Simulation summary

compound	space group	case	method	remark	result	measured
AlAs4Ga3	Cm	Cm site ordering, fraction of unlike pairs = 46%	PBE+D3(BJ)	doubtful: it includes the strain energy of another functional's geometry	energy of formation -0.3 eV per atom	-
GeO6PbSr2	Fm-3m	-	r2SCAN	doubtful	theoretical band gap 0.0 eV	-
HfN5Ti2Zr2	I4/mmm	(110) in-plane biaxial strain of -2.4%	SevenNet-0 (machine-learned potential)	-	volume 11 Å³ per atom	-
Al2AsIn2N3	P3m1	-	rev-vdW-DF2	-	density of states within about 0.2 eV of the Fermi level 0.100 states/eV per atom	-
SrF2	Pnma	-	PBE	-	volume 15 Å³ per atom	SrF2 (Fm-3m): volume = 15.54 Å³/atom (diffraction)
MgP2Ru	R3m	fixed CdRuP2 cell	PBEsol	-	mean Fermi velocity 3.332 10⁵ m/s	-
GeNb2Sn	P-6m2	-	PET-MAD-S 1.6 (machine-learned potential)	-	energy of formation 1.1 eV per atom	-
hexagonal lithium peroxide	P63/mmc	+1% strain along [11-20], no Poisson relaxation	PBEsol	-	mean electron mass 0.90 electron masses	-